Calculated properties

Compound; Symmetry; Case; Theory; Remark; Ionization potential [eV]; measured
TiSiO4; Pmn21; (010) surface, 9.0 Å film; HSEsol; -; 8.85; -
Na2TaNbO6 (sodium tantalum niobium oxide); R-3; (11-20) slab, 11.1 Å film; HSE06@PBE; -; 7.61; -
In5P2As2Sb(100); Imm2; 4.4 Å film; PBE; -; 5.16; -
ordered Si0.5Ge0.5(010); Cm; 7.9 Å film, hydrogen-capped; PBE; -; 4.63; -
ordered GeS0.5Se0.5; -; atomically thin sheet; r2SCAN; -; 4.47; -
GaBi intermetallic; -; (110) thin film, about 11 Å thick; r2SCAN; -; 4.13; -
Ge(001); P43212; 5.3 Å film, hydrogen-capped; HSE06@PBE; -; 5.60; -
BiSbBr6; R3; sheet, 1 layer; LDA; -; 7.02; -
In3P2As; P3m1; (11-20) surface, 8.4 Å film; r2SCAN; -; 5.35; -
Sb2Se3; Pnma; atomically thin sheet, 2 layers; r2SCAN+D4; -; 5.26; Sb2Se3 (orthorhombic, Pbnm setting, Pnma): ionisation energy 5.13 eV ((100) face, XPS valence band edge and secondary electron cut-off)
3R-WS2; -; atomically thin sheet, 4 layers; PBE+D3(BJ); doubtful; 4.91; WS2 (R3m): ionisation energy 5.74 eV (film, 1 layer)
β-AgMgSb(100); -; 4.5 Å film; PBE; -; 3.53; -
ordered Sn0.5Ge0.25Si0.25(11-20); R3m; 6.4 Å film, hydrogen-capped; r2SCAN; -; 4.88; -
InGaAlBSb4(010); Cm; 10.7 Å film; LDA; -; 4.89; -
Si3H; -; neutral missing hydrogen atom in a sheet, 32-atom cell; HSE06@PBE; -; 4.98; -
Si3CGe2(100); Imm2; 3.6 Å film; PBEsol; -; 5.04; -